Computed values

When a (100) slab of Pt1 Si2 Ti1 (Pmn2_1) (8.1 Å film) is calculated with DFT (LDA), the work function is 4.7 eV. We ran DFT-PBEsol on a (100) slab of Al1 Co2 Pt1 (I4/mmm) (9.1 Å film) and found that its work function is 4.8 eV. We ran DFT-PBEsol on the (100) surface of TiSi (Cmmm) (5.4 Å film) and found that its work function is 4.0 eV. When a neutral Sb-on-S antisite (6-fold site) in a sheet of Sb4S3Te3 (20-atom cell) is calculated with PBE+D3(BJ), the work function is 5.1 eV. When a (010) slab of Co1 Fe1 (Cmme) (6.0 Å film) is calculated with DFT-PBE, the work function is 4.8 eV. We ran PBE+rVV10L on a (100) slab of Ca1 Ni1 P2 Zn1 (I-4m2) (5.8 Å film) and found that its work function is 4.2 eV. When a (100) slab of Al1 In6 (C2/m) (11.7 Å film) is calculated with DFT-PBE, the work function is 3.9 eV. We ran DFT-PBE on the (11-20) surface of IrCuAl3 (P3m1) (6.3 Å film) and found that its work function is 4.7 eV. Experimentally, NiSi (Pnma) has a work function of 4.84 eV. We ran rVV10 on the (001) surface of NiSi (Pmmn) (9.4 Å film) and found that its work function is 4.6 eV. We ran DFT-PBE on a (010) slab of marcasite FeTe2 (18.8 Å film) (remark: doubtful) and found that its work function is 4.7 eV. As measured, the (001) surface of TaC (Fm-3m) has a work function of 4.3 eV ((001) face, experiment quoted from Aizawa). We ran DFT-PBE on a (001) slab of rocksalt TaC (4.4 Å film) and found that its work function is 3.2 eV. We ran DFT-PBEsol on a (11-20) slab of C1 Ge1 Si2 (R3m) (6.8 Å film) and found that its work function is 4.6 eV.